First-principles data

Formula; Space group; Case; experiment; Method; Calculated energy gap [eV]
magnesium oxide MgO; P42/mnm; using the ZnO cell parameters; unstrained MgO (Fm-3m): band gap 7.6 eV; GGA-PBEsol; 3.58
rhombohedral AlLaO3; R-3c; -; band gap 5.6 eV (single crystal, optical measurement); GGA-PBE; 3.80